Calculated properties

| compound | symmetry | system | method | remark | result | experimental value |
|---|---|---|---|---|---|---|
| Ti9O2N4 | P-3c1 | - | r²SCAN | - | atomic volume 11 Å3/atom | - |
| N8 Nb1 Zr7 | Fm3̄m | - | r²SCAN | - | formation energy per atom -1.8 eV/atom | - |
| HfZr2N4 | C2/m | temperature: 300 | r²SCAN | - | κph ∥ c (300 K, BTE, r2SCAN) 6.02 W/mK | - |
| CuPtCrO4 | P4122 | - | r2SCAN+U | - | maximum atomic magnetic moment μ_max 2.45 μ_B; magnetization 0.00 T; energetic preference for ferromagnetism over the lowest-lying alternative ordering -6 meV per magnetic atom | - |
| Bi1 Nd2 O2 | I4/mmm | - | PBEsol | - | K0 69 GPa | - |
| N3 W1 Y1 | R3c | - | r²SCAN | - | total magnetic moment per atom 0.0 μ_B/atom | - |
| Cu1 F1 S1 | P1̄ | - | r²SCAN | - | atomic volume 14 Å3/atom | - |
| C4 Ge1 Si3 | I4̄2m | (001) facet | r²SCAN | may be polar | specific surface energy 3.1 J/m² | - |
| Mg1 S4 Sc2 | Fd3̄m | - | HSE06 | - | theoretical band-gap energy 2.6 eV | band gap 3.0 eV (powder, 300 K, optical) |
| Be2 Si1 | Fm3̄m | - | PBEsol | - | density 2.10 g/cm³; energy relative to competing phases 229 meV/atom; total density of states (TDOS) at EF 0.14 per eV per atom | - |
| F2 Sr2 Te1 | I4/mmm | (102) facet | r²SCAN | - | specific surface energy 0.6 J/m² | - |
| Ca4 Pb3 Tl1 | Im3̄m | - | r²SCAN | - | intermediate-to-maximum principal plasma frequency ratio 1; solar-weighted absorptance of a planar surface 25 %; visible light transmission (VLT) at 10 nm film thickness 56 %; localized surface plasmon resonance quality factor −ε1/ε2 at 800 nm 2.55; 800 nm reflectivity 86 %; difference in reflectivity between polarization directions at a wavelength of 800 nm 0 points | - |
| La8Pt3Te5 | R-3m | - | r²SCAN | - | formation energy per atom -1.6 eV/atom | - |
| K1 Sb2 Se4 | P1̄ | - | perturbation theory (r2SCAN) | - | optical dielectric constant (AMSET input) 9.7 | - |
| Ge3 In1 Li1 | I4̄ | - | r2SCAN+rVV10 | - | total magnetic moment per atom 0.0 μ_B/atom | - |
| HgTaS2 | P63/mmc | wavelength: 633, thickness: 10 | r2SCAN, for the best-conducting or the mean polarisation | - | ħω_p of the lowest plasmon (most conductive polarisation or polarisation average) 1.17 eV | - |
| SbICl2 | P21/m | - | HSE06+D3 | - | theoretical minimum direct band gap 3.61 eV; density 4.27 g/cm³; energy relative to competing phases 25 meV/atom | - |
| NaSiB6 | Cmce | gap: G0W0 | r2SCAN+rVV10 with the gap of G0W0@r2SCAN, with independent particles | - | maximum principal long-wavelength index of refraction 2.68; oscillator energy in the single-oscillator model of refractive index dispersion 7.0 eV | - |
| B2 Co1 Cr1 O6 | P2/c | - | r2SCAN+U | - | G 130 GPa; Young's modulus (Y) 323 GPa | - |
| Cl4 Li1 Nb1 O2 W1 | Cm | - | a learned potential, on a structure that the potential relaxed and DFT didn't | - | volume after relaxation with a machine-learning interatomic potential instead of DFT 18.04 Å3/atom; ΔEf with both energy and relaxation from an ML potential instead of DFT -1.677 eV/atom; MLIP energy above competing phases (MLIP-relaxed structure, no DFT relaxation) 181 meV/atom | - |
| CuAl2-type Ta₂Ni | - | - | r²SCAN | - | total magnetic moment per atom 0.0 μ_B/atom | - |
| alpha-PbO2-type ZnF₂ | - | - | first-order quasi-harmonic phonons in HSE06 (with r2SCAN's k-mesh correction) | - | vibrationally corrected HSE06 volume V at T = 300 K 11.75 Å3/atom; proportion of the positive thermal expansion contribution cancelled by negative-Grüneisen phonons at 300 K in HSE06 2 %; HSE06 axial thermal expansivity along a at T = 300 K 15.5 ppm/K; thermal expansion coefficient along the b axis at 300 K (HSE06) 11.9 ppm/K; c-axis CTE (HSE06, 300 K) 7.5 ppm/K; minimum principal thermal expansivity at 300 K calculated with HSE06 7.5 ppm/K | ZnF2 (P42/mnm): volume 11.56 Å³/atom (diffraction), linear thermal expansion coefficient 8.6 10⁻⁶/K (in the basal plane, 300 K); ZnF2 (rutile, P42/mnm): linear thermal expansion coefficient 11.6 10⁻⁶/K (along c, 298 K, x-ray diffraction) |
| GaAlF6 | R-3 | - | HSE06 | - | theoretical minimum direct band gap 8.93 eV; theoretical band-gap energy (incl. SOC) 8.91 eV | - |
| SmPd4Au4 | I4/mmm | - | r²SCAN | - | formation energy per atom -0.4 eV/atom | - |